Simulation summary

crystal  symmetry  case  functional  result  experimental value
aragonite (CaCO$_3$)  -  -  BLYP  a 5.906 angstrom; lattice parameter b 5.046 angstrom; unit cell dimension c 8.088 angstrom  a = 7.15, b = 8.48, c = 4.13 Å (diffraction, on the paper's own axes)
layered perovskite Sr$_2$Nb$_2$O$_7$  Cmc2$_1$  -  DFT-HSE06  computed direct band gap 4.41 eV  band gap 3.9 eV (layered perovskite)
spessartine (Mn$_3$Al$_2$Si$_3$O$_{12}$)  -  -  r2SCANh  formation energy from the elements -2.87 eV/atom  formation enthalpy -5686.9 kJ/mol (spessartine, 298 K)
monoclinic SmPO$_4$  -  -  PBE0  formation energy from the elements -3.16 eV/atom  formation enthalpy -1966 kJ/mol, or -3.396 eV/atom (monazite, powder, 298.15 K, high temperature drop solution calorimetry)
Sc$_3$CrO$_6$  R$\bar{3}$  -  rev-vdW-DF2  spin moment of chromium 2.38 μB  -
yttrium iron garnet (Y$_3$Fe$_5$O$_{12}$)  -  -  DFT-HSE06  electronic contribution to the dielectric constant 4.59  electronic permittivity 5 (garnet, approximate value)
kyawthuite (BiSbO$_4$)  C2/c  -  HSEsol  ω$_{max}$(Γ) with LO-TO splitting 813 cm^-1  -
CrSb$_2$  Pnnm  -  PBE0  average volume per atom 23.5 Å³/atom  volume 22.59 Å³/atom (diffraction)
Cr2O3  R-3c  -  AM05  stiffness matrix element C33 348 GPa; stiffness matrix element C44 154 GPa; stiffness matrix element C66 79.8 GPa  C33 362 GPa (eskolaite, 298 K), C44 159 GPa (single crystal)
skutterudite LaRu$_4$P$_{12}$  -  -  r2SCAN+rVV10  bulk modulus K 178 GPa  bulk modulus 172 GPa (filled skutterudite)
CdI2-type TiCl2  P-3m1  -  r2SCAN+D4  average volume per atom 22.2 Å³/atom  -
cubic BaZrO$_3$  Pm$\bar{3}$m  based on the r2SCAN crystal structure  PBE0  computed VBM–CBM gap 5.44 eV  band gap 5.3 eV (cubic perovskite)
Pb7O4(BO3)Br3  C2/c  -  MS2  computed direct band gap 1.92 eV  -
Co$_2$Al$_5$  P6$_3$/mmc  -  rev-vdW-DF2  spin moment of cobalt 0.00 μB  -
CeCo3B2  P6/mmm  -  revPBE  average volume per atom 11.2 Å³/atom  volume 11.23 Å³/atom (diffraction)
wolframite-type InNbO$_4$  -  -  revPBE  computed direct band gap 3.24 eV  -
half-Heusler TiNiSn  F$\bar{4}$3m  -  OFR2  shear modulus of a randomly oriented polycrystal 75.8 GPa; orientation-averaged Young's modulus 193 GPa; Poisson coefficient ν in the isotropic approximation 0.274; stiffness matrix element C11 250 GPa; stiffness matrix element C12 88.5 GPa; stiffness matrix element C13 88.5 GPa  shear modulus 67.5 GPa (half-Heusler, isotropic polycrystal, printed as c44, RUS), Young's modulus 171.6 GPa, Poisson's ratio 0.271 (half-Heusler, polycrystal, hot-pressed)
corundum-type Mg$_4$Nb$_2$O$_9$  -  -  DFT-PBEsol  computed direct band gap 3.69 eV  -
demicheleite-(Br) (BiSBr)  Pnma  -  DFT-PBEsol  a 8.120 angstrom; lattice parameter b 4.024 angstrom; unit cell dimension c 9.842 angstrom  a = 8.02, b = 4.01, c = 9.7 Å (diffraction, on the paper's own axes)
CaMgSiO$_4$ olivine  -  -  vdW-DF-cx  shear modulus of a randomly oriented polycrystal 55.8 GPa; orientation-averaged Young's modulus 142 GPa; Poisson coefficient ν in the isotropic approximation 0.274; stiffness matrix element C11 147 GPa; stiffness matrix element C12 75.9 GPa; stiffness matrix element C13 58.9 GPa  shear modulus 55.2 GPa (monticellite (olivine), single crystal, 298 K, isotropic average)
scheelite-type BaWO4  I41/a  on the r2SCAN structure  G0W0 from HSE06  computed VBM–CBM gap 7.69 eV  -
ZnCr2Se4  Fd-3m  -  DFT-HSE06  a 10.551 angstrom  a = 10.443 Å (cubic)
fluorite EuF$_2$  -  -  LAK  net spin moment 2.33 μB per atom  -
CsCl-type CsBr  Pm$\bar{3}$m  -  MS2  stiffness matrix element C33 30.0 GPa; stiffness matrix element C44 7.4 GPa; stiffness matrix element C66 7.4 GPa  C44 7.5 GPa (CsCl structure, single crystal, 298 K, adiabatic, ultrasonic)